In2CuLiSe4 (space group I-4, tetragonal) | HSE | calculated direct gap Eg^dir: 1.56 eV | calculated energy gap including spin-orbit interaction: 1.47 eV [lab value: In2CuLiSe4 (alloy, I-42d): band gap = 1.5 eV]
Cu2MoO4 (space group P-1) | HSE | calculated direct gap Eg^dir: 1.58 eV | calculated energy gap including spin-orbit interaction: 1.39 eV
BiSbTe3 (space group R3m) | HSE | calculated direct gap Eg^dir: 0.69 eV
ZrCu2Ba2Se5 (space group C2/m, monoclinic) | HSE | calculated direct gap Eg^dir: 0.91 eV | calculated energy gap including spin-orbit interaction: 0.61 eV
alpha-ZnP2 (space group P43212) | HSE | calculated direct gap Eg^dir: 2.28 eV [lab value: smallest direct gap = 2.46 eV (optical spectra)]
AuK2I (space group I4_1/amd, tetragonal) | HSE | calculated direct gap Eg^dir: 3.68 eV | calculated energy gap including spin-orbit interaction: 3.55 eV
ZrGe2O6 (space group P42/mnm) | HSE | calculated direct gap Eg^dir: 4.46 eV
Cr2PbTl2O8 (space group R-3m, rhombohedral) | HSE | calculated direct gap Eg^dir: 3.24 eV
IrSb2 (space group P21/c) | HSE | calculated direct gap Eg^dir: 1.06 eV | calculated energy gap including spin-orbit interaction: 0.82 eV [lab value: band gap = 0.98 eV (polycrystal, from high-temperature transport measurements)]
Ba3Te4O11 (space group P-1) | HSE | calculated direct gap Eg^dir: 4.48 eV
KSnBr3 (space group Pnma) | HSE | calculated direct gap Eg^dir: 3.43 eV
Zn2GeSiN4 (space group Pmn2_1, orthorhombic) | HSE | calculated direct gap Eg^dir: 3.51 eV